When Rb3Mn4F12 (No. 47) is calculated with DFT (r2SCAN), the average volume per atom is 14.9 A^3/atom.

When YMgCo4 (F-43m) is calculated with DFT (r2SCAN), the average volume per atom is 14.4 A^3/atom.

We ran DFT (r2SCAN) on Si(CN2)2 (Pn-3m) and found that its average volume per atom is 20.9 A^3/atom.

We ran r²SCAN+U+rVV10 on MnV3(OH)12 (No. 1) and found that its average volume per atom is 7.5 A^3/atom.

When lithium metaphosphate (LiPO3) (No. 60) is calculated with hybrid DFT (HSE06), the average volume per atom is 11.3 A^3/atom. When LiPO3 (P21/c) is measured, the volume is 11.91 Å³/atom (diffraction).

When Ba2LuBeO3(BO3) (R3m) is calculated with DFT (r2SCAN), the average volume per atom is 13.8 A^3/atom.

We ran DFT (PBE) on ErIr3B (No. 221) and found that its average volume per atom is 14.9 A^3/atom.

We ran DFT (r2SCAN) on LiBeB2C2 (No. 194) and found that its average volume per atom is 7.0 A^3/atom.